compound & space group & case & theory & remark & result & experimental value \\
\hline
ZnSe (zinc selenide) & - & -3% biaxial strain in the (001) plane & PBE & - & lowest zone-centre optic mode frequency (negative when imaginary) 202.2 cm^-1 & - \\
orthorhombic zinc silicon nitride & No. 33 & -2% uniaxial strain along [001] & LDA & - & hole eff. mass (directional harmonic avg.) 1.095 m₀; E$_{strained}$ − E$_{unstrained}$ 5.527 meV per atom; σ (uniaxial, tension positive) -8.318 GPa & - \\
orthorhombic Ga$_2$AlN$_3$ & No. 44 & - & PBE & - & ρ 5.068 g cm⁻³; nearest-neighbor distance averaged over all atoms 1.924 Å; a 3.183 Å; cell length b 9.548 Å; c-axis length 4.495 Å; average N-site bond length (4 nearest neighbors) 1.949 Å & - \\
rhombohedral CoAg & No. 166 & - & PBEsol & - & DOS within ~0.2 eV of E$_F$ 1.102 states/eV per atom; ⟨v$_F$⟩ 3.303 10⁵ m/s; degree of spin polarisation around E$_F$ -73.03 %; highest spin magnetic moment among all atomic sites 1.839 μ_B & - \\
2H-SiC & P63mc & +0.5% biaxial strain in the (0001) plane & PET-OMat-S+D3(BJ) (machine-learned potential) & - & E$_{strained}$ − E$_{unstrained}$ 0.979 meV per atom; mean in-plane stress (negative in compression) 3.005 GPa & - \\
Mn5Si3-type Y$_5$Si$_3$ & - & - & PBEsol & - & theoretical E$_g$ 0.00 eV & band gap 0 eV (a metal, no gap) \\
monoclinic ordered K$_{0.5}$Na$_{0.5}$CrSe$_2$ & No. 12 & no spin & SCAN & - & energy difference ΔE relative to the ferromagnetically initialised solution 2082 meV per Cr atom & - \\
hexagonal TaN (tantalum nitride) & No. 194 & on the lattice of TcN & optB88-vdW & - & DOS within ~0.2 eV of E$_F$ 0.237 states/eV per atom; ⟨v$_F$⟩ 5.170 10⁵ m/s & - \\
monoclinic ordered Sn$_{0.3125}$Ge$_{0.6875}$ & No. 6 & -0.8% biaxial strain in the (001) plane & r²SCAN & - & longest Ge bond length in the first coordination shell 2.663 Å; strain perpendicular to the (001) plane 0.283 % & - \\
orthorhombic Sr$_3$ZrSn$_2$O$_9$ & No. 65 & +2% biaxial strain in the (010) plane & PBEsol & - & longest Sr bond length in the first coordination shell 2.953 Å; strain perpendicular to the (010) plane -1.396 % & - \\
tetragonal ordered In$_{0.5}$Al$_{0.5}$Sb & No. 115 & +4.5% shear strain between [001] and [110] & PBEsol+D3(BJ) & - & theoretical E$_g$ 0.57 eV & - \\
trigonal HfSnS$_4$ & No. 164 & +0.8% uniaxial strain along [11-20] & r²SCAN & doubtful & m$_e$* 0.47 m₀ & - \\
hexagonal MgS (magnesium sulfide) & No. 186 & +2% biaxial strain in the (0001) plane & PBE+D3(BJ) & - & m$_e$* 0.26 m₀ & - \\
hexagonal HfW$_2$MoS$_8$ & No. 187 & - & LDA & doubtful: it includes the strain energy of another functional's geometry & formation energy -1.17 eV atom⁻¹ & - \\
CrB-type strontium monosilicide & - & +1.2% biaxial strain in the (100) plane & PBE & - & volume 28.2 Å3/atom & unstrained SrSi (Cmcm): volume 27.64 Å³/atom (diffraction) \\
trigonal YbCrMnBi$_2$ & No. 156 & +3% biaxial strain in the (0001) plane, other dimensions held & PET-OMat-S (machine-learned potential) & doubtful: it relaxed to a cell whose proportions differ from the given one's by over 8% & E$_{strained}$ − E$_{unstrained}$ 14.55 meV per atom; mean in-plane stress (negative in compression) 2.794 GPa & - \\
trigonal ordered Ge$_{0.25}$Si$_{0.75}$O$_2$ & No. 150 & - & PBEsol & - & theoretical E$_g$ 4.69 eV & - \\
cubic cadmium selenide & No. 216 & -0.5% uniaxial strain along [110] & rVV10 & - & volume 30.0 Å3/atom & unstrained CdSe (P63mc): volume 28.05 Å³/atom (diffraction) \\
PbSb2Te4 & - & sheet & HSE06@PBE & - & IP 5.38 eV & - \\
Hg2SeTe & R-3m & at 1.5 GPa & PBE & - & ΔV/V -2.694 % & - \\
rhombohedral ordered Ga$_{0.8}$Al$_{0.2}$Sb$_{0.2}$As$_{0.8}$ & No. 160 & - & GFN1-xTB (tight binding) & - & elastic stiffness c44 22.59 GPa; polycrystalline Poisson's ratio ν (Hill average) 0.308; empirically predicted hardness H$_V$ 3.794 GPa; longitudinal wave speed c$_L$ in a polycrystal 4.288 km/s; shear sound speed (polycrystalline) 2.260 km/s; Debye temperature from elastic wave velocities 258.8 K & - \\
tetragonal PbTi$_2$GeO$_6$ & No. 99 & - & MACE-MPA-0 (machine-learned potential) & doubtful: the cell is unstable against strain in DFT & elastic stiffness c11 194.8 GPa; elastic stiffness c12 32.62 GPa; elastic stiffness c13 39.04 GPa; elastic stiffness c33 62.98 GPa; elastic stiffness c44 -7.66 GPa & - \\
monoclinic PdNi$_3$Sn$_2$Si$_2$ & No. 6 & - & PET-OMat-S (machine-learned potential) & - & K$_0$ 118 GPa & - \\
rhombohedral Ba$_2$SrTeO$_6$ & No. 148 & - & r²SCAN & - & volume 15.9 Å3/atom & - \\
Sn2SeTe & R-3m & - & PBEsol & without LO-TO splitting & highest phonon wavenumber at q = 0 (without LO–TO splitting) 128 cm^-1 & - \\
Al4P3As & Cm & +3.6% biaxial strain in the (001) plane & PBE & - & longest P bond length in the first coordination shell 2.449 Å; strain perpendicular to the (001) plane -2.773 % & - \\
cubic SrHF (strontium hydride fluoride) & No. 216 & +1.5% biaxial strain in the (001) plane & PBEsol & - & static dielectric constant ε$_0$ 8.5 & - \\
orthorhombic SrH$_4$O$_3$ & No. 26 & - & PBE+D3(BJ) & - & m$_e$* 0.48 m₀ & - \\
Cu3Au-type Pt$_3$Ni & - & +0.5% biaxial strain in the (001) plane & SevenNet-l3i5 (machine-learned potential) & - & volume 14.6 Å3/atom & - \\
tetragonal CuInO$_2$ (copper indium oxide) & No. 99 & - & PBE+D3(BJ) & - & formation energy -0.74 eV atom⁻¹ & - \\
HfZrS4 & Pc & - & PBE & - & average first-shell bond length around the S site 2.625 Å & - \\
HfSn2S6 & - & sheet & HSE03 & - & theoretical direct gap E$_g$,dir 2.135 eV & - \\